Computed values

Compound & Space group & System & Functional & Remark & Result & experiment \\
\hline
MgZnO2 & P-6m2 & +2% biaxial strain in the (0001) plane & PBEsol & without LO-TO splitting & highest optical phonon frequency at Γ 509 cm^-1 & - \\
B1 BaTe & - & +1.5% uniaxial strain along [001], other dimensions held & PBEsol & - & E_strain 2.062 meV per atom; stress along the uniaxial loading direction (positive for tension) 1.063 GPa & - \\
AlH3 & R-3c & at 6 GPa & PBEsol & - & unit-cell edge length a 4.136 Å; lattice parameter c 11.50 Å; crystallographic density Dx 1.755 g/cm^3; mean nearest-neighbour distance 1.702 Å; minimum distance from Al to its nearest neighbors 1.702 Å; longest Al bond length in the first coordination shell 1.702 Å & AlH3 (R-3c) at ambient pressure: a = 4.449, c = 11.804 Å (powder), density 1.48 g/cm³ \\
F3 H5 Mg4 & Imm2 & - & PBEsol & - & average volume per atom 10 Å³ per atom & - \\
Al2 Ta3 W3 & R32 & - & EAM (force field) & - & G_Hill 83.07 GPa; E_Hill 220.7 GPa; C11 322.7 GPa; C12 151.0 GPa; C13 172.5 GPa; C33 288.8 GPa & - \\
zinc-blende GaSb & F-43m & -1% biaxial strain in the (001) plane & r²SCAN & - & E_strain 1.582 meV per atom; direction-averaged in-plane stress σip (positive for tension) -0.915 GPa & - \\
GaAl2P2As & P3m1 & - & PET-MAD-S 1.6 (machine-learned potential) & - & average volume per atom 21 Å³ per atom & - \\
Au & I4/mmm & - & r²SCAN & - & phonon resistivity ρph perpendicular to c at T = 300 K 2.884 μΩ-cm; phonon resistivity ρph parallel to c at T = 300 K 2.935 μΩ-cm; λ 0.210; mean free path of electrons at 300 K 30.46 nm & Au (Fm-3m): resistivity 2.4 μΩ cm (bulk value), electron–phonon coupling constant 0.13 (femtosecond pump-probe reflectivity); Au (fcc, Fm-3m): resistivity 2.4 μΩ cm (293 K) \\
ordered KI0.25Cl0.75 & Pm-3m & - & PBEsol & - & bulk elastic modulus 16 GPa & - \\
O1 P2 Si2 & Cmc21 & - & PET-OMAD-S (machine-learned potential) & - & G_Hill 36.32 GPa; E_Hill 79.27 GPa; Poisson's ratio νH in the Hill approximation 0.091; longitudinal sound velocity vl (polycrystalline) 5.737 km/s; polycrystalline transverse sound velocity 3.847 km/s; elastic Debye temperature θD 476.1 K & - \\
C1 Hf1 N2 Zr2 & I4/mmm & - & PBEsol & - & mean density of states in a window of roughly ±0.2 eV centred on EF 0.255 states/eV per atom; G_Hill 184.3 GPa; E_Hill 448.8 GPa; C11 504.6 GPa; C12 185.4 GPa; C13 109.0 GPa & - \\
rock-salt NaCl & - & - & PBE+D3(BJ) & - & electron effective mass m* 0.40 m₀ & - \\
ordered TaAs0.5P0.5 & P-6m2 & - & PET-MAD-S 1.6 (machine-learned potential) & - & C44 161.7 GPa; Poisson's ratio νH in the Hill approximation 0.236; longitudinal sound velocity vl (polycrystalline) 5.087 km/s; polycrystalline transverse sound velocity 2.990 km/s; elastic Debye temperature θD 387.5 K & - \\
Au1 Mg1 Sb1 & F-43m & - & PBEsol & - & G_Hill 28.17 GPa; E_Hill 75.63 GPa; C11 104.7 GPa; C12 67.70 GPa; C44 37.33 GPa; max. Γ phonon freq. (computed cell) 219.8 cm^-1 & - \\
Ag1 Bi1 S2 & R-3m & - & PBEsol & - & crystallographic density Dx 7.449 g/cm^3; mean nearest-neighbour distance 2.745 Å; unit-cell edge length a 3.990 Å; lattice parameter c 18.48 Å; mean distance between the silver site and the 6 closest atoms 2.717 Å & a = 4.07, c = 19.06 Å (β, matildite); Ag1 Bi1 S2 (matildite, P-3m1): density 7.07 g/cm³ \\
Ag1 Al1 & R-3m & - & EAM (force field) & doubtful: it relaxed to a cell whose proportions differ from the given one's by over 8% & average volume per atom 17 Å³ per atom & - \\
Al2 In1 N3 & P3m1 & +3% biaxial strain in the (0001) plane, other dimensions held & PBEsol & - & E_strain 25.47 meV per atom; direction-averaged in-plane stress σip (positive for tension) 10.94 GPa & - \\
L10 NiZn & - & - & MS2 & - & calculated band gap 0.0 eV & - \\
Ga1 N3 Sc2 & I4/mmm & on the lattice of Sc2AlN3 & TPSS & - & orientationally averaged effective hole mass (harmonic average) 0.348 m₀ & - \\
vacancy-ordered double perovskite Cs2SnCl6 & - & - & PET-OMat-S (machine-learned potential) & - & average volume per atom 35 Å³ per atom & volume 30.78 Å³/atom (diffraction) \\
B1 N1 & F-43m & +3% biaxial strain in the (001) plane, other dimensions held & GW (G₀W₀@PBE) & - & calculated direct gap Eg,dir 10.38 eV & B1 N1 (hexagonal (h-B1 N1), P63/mmc): smallest direct gap 6.45 eV (film, doped, 300 K, photocurrent excitation spectroscopy) \\
Cu1 Ge1 P2 & I-42d & - & PBEsol & - & crystallographic density Dx 4.473 g/cm^3; mean nearest-neighbour distance 2.260 Å; unit-cell edge length a 5.297 Å; lattice parameter c 10.49 Å; mean distance between the copper site and the 4 closest atoms 2.234 Å & - \\
B1 Ga1 P2 & P3m1 & - & PBEsol & - & average volume per atom 16 Å³ per atom & - \\
C2 Hf1 Mo1 W1 & R3m & - & r²SCAN & - & enthalpy of formation -0.2 eV per atom & - \\
thiogallate-type CdAl2S4 & - & - & PBEsol & - & unit-cell edge length a 5.522 Å; lattice parameter c 10.14 Å; crystallographic density Dx 3.162 g/cm^3; mean nearest-neighbour distance 2.299 Å & a = 5.564, c = 10.32 Å (thiogallate), density 3.06 g/cm³ (thiogallate) \\
tetragonal GeS2 & I-42d & - & GW (G₀W₀@PBE) & - & calculated band gap 3.8 eV & GeS2 (phase not stated): band gap 3.4 eV \\
tetragonal PdO & P42/mmc & - & PBE & - & average volume per atom 13 Å³ per atom & volume 12.23 Å³/atom (diffraction) \\
rock-salt PbSe & - & at 4 GPa & PET-OMAD-S (machine-learned potential) & - & longitudinal sound velocity vl (polycrystalline) 3.312 km/s; polycrystalline transverse sound velocity 1.645 km/s; elastic Debye temperature θD 184.5 K & PbSe (Fm-3m) at ambient pressure: longitudinal speed of sound 3200 m/s (300 K, ultrasonic pulse-echo), Debye temperature 138 K (200 K, calorimetric); PbSe (NaCl type, Fm-3m) at ambient pressure: transverse speed of sound 1760 m/s \\
greenockite (CdS) & - & +0.5% biaxial strain in the (0001) plane & PBEsol & - & εzz (z normal to the (0001) plane) -0.475 % & - \\
CsCl-type RhAl & - & at 4.5 GPa & PBEsol & - & average volume per atom 13 Å³ per atom & - \\
YAuO2 & P63/mmc & - & PBEsol & without LO-TO splitting & highest optical phonon frequency at Γ 686 cm^-1 & - \\
RuPtAgTi & F-43m & - & PBEsol & - & mean density of states in a window of roughly ±0.2 eV centred on EF 1.068 states/eV per atom; ⟨vF⟩ 2.372 10⁵ m/s; C11 213.1 GPa; C12 214.5 GPa; C44 93.58 GPa; intraband plasma frequency ωp (isotropic average) 4.067 eV & - \\